First-principles data

MgPbF6 [R-3] by r²SCAN => unit-cell edge length a 5.185 Å, lattice parameter c 14.16 Å, crystal density 5.220 g/cm^3, mean NN distance 1.994 Å, minimum nearest-neighbour distance 1.982 Å; vs measured: a = 5.25, c = 13.96 Å (diffraction)
La₉ScSn₂ [P4/mmm, No. 123], neutral H at an interstitial site (Hᵢ), 24-atom cell, from the pure elements by r²SCAN => energy of formation -0.97 eV
HfPdIn [P31m, No. 157], Sn atom occupying an In lattice site (Sn_In), 1 in 9 by HSE03 (remark: doubtful: this method may have relaxed the cell to another structure than the given one) => density of states within about 0.4 eV of the Fermi energy 0.360 states/eV per atom
Zn5S4Te [I-4] by r²SCAN => formation energy per atom -0.88 eV per atom